DFT results

We ran r²SCAN+rVV10 on BeSbF<sub>5</sub> (P4/n) and found that its net magnetic moment is 0.00 μB/atom.

Experimentally, IrDySi (Pnma) has a volume of 17.72 Å³/atom (diffraction). When IrDySi (Pnma) is calculated with r²SCAN, the volume is 17.8 Å³/atom.